InGaSe₂ (No. 156), 2D slab, N = 2 layers; PBE+D3(BJ) (remark: doubtful); E_vac − E_CBM 4.67 eV
BaSrF₄ (100) (No. 129), 8.4 Å thick film; RPBE; E_vac − E_VBM 6.27 eV
In₂GaAs₂Sb (No. 156), Vac_In⁰ center (site 4 of 4), 36 atoms per supercell; hybrid DFT (HSE06) (remark: doubtful: the step to a band edge, which was taken from another method's bands, may not hold here); theoretical electronic gap between occupied and empty levels 0.000 eV
2H ε-GaSe, 2D slab, N = 3 layers; PBE+D3(BJ); E_vac − E_VBM 5.28 eV [experiment: GaSe (P-6m2): ionisation energy = 5.4 eV (ultraviolet photoemission in ultrahigh vacuum)]
TiTaSiGe (Pmm2); DFT (PBE); unit cell dimension a 2.970 angstrom; unit-cell edge length b 4.204 angstrom; unit cell dimension c 5.156 angstrom
FeNiB₂ (010) (No. 11), 6.0 Å thick film; DFT (PBEsol) (remark: doubtful); average nearest-neighbor distance ⟨dNN⟩ 1.909 angstrom; slab thickness d between the centres of the outermost atoms 4.437 angstrom; minimum atomic pair distance r_min 1.752 angstrom
YTaO₄ (001) (No. 4), 10.8 Å thick film; DFT (PBE); theoretical smallest valence-to-conduction band gap at the same k-point 2.656 eV [experiment: bulk YTaO4 (C2/c): band gap = 5.0 eV (transmittance)]
Fe₂CoAl (110) (No. 123), 3.9 Å thick film; DFT (PBEsol); net magnetization 1.61 Bohr magnetons per atom
Nb₄CoSi (No. 124), As_Si center, 1 in every 4 substituted; DFT (PBEsol); unit cell dimension a 6.140 angstrom; unit cell dimension c 4.977 angstrom; average distance from the dopant site to its 10 nearest neighbors 2.664 angstrom; volumetric strain based on volume per atom 0.515 %
Si, 2D slab; DFT-LDA (remark: doubtful); workfunction 4.76 eV
orthorhombic PtSi (100), 16.8 Å thick film; PET-OMAD-S (machine-learned potential); surface formation energy 1.62 J/m2
orthorhombic NiGe (Pnma); PET-MAD-S 1.6 (machine-learned potential); average volume per atom 13.3 Å^3/atom [experiment: volume = 13.40 Å³/atom (diffraction)]
SnGeO₄ (010) (No. 18), 7.7 Å thick film; DFT (PBE); average nearest-neighbor distance ⟨dNN⟩ 1.872 angstrom; slab thickness d between the centres of the outermost atoms 7.179 angstrom; minimum atomic pair distance r_min 1.765 angstrom
hexagonal CsNiF₃ (No. 194), Vac_Cs⁰ center, 30 atoms per supercell; revPBE; total magnetization of the cell 13 μB; max. atomic spin moment ms 1.735 μB
L10 PtNi (No. 123); DFT (PBE) (remark: doubtful: it includes the strain energy of another functional's geometry); formation energy from the elements -0.05 eV/atom [experiment: Pt0.5Ni0.5 (alloy, Fm-3m): formation enthalpy = -9.264 kJ/mol (298 K, solid solution, from solid Pt and Ni)]
MnFeNi₂ (No. 119); DFT (PBE); average volume per atom 11.8 Å^3/atom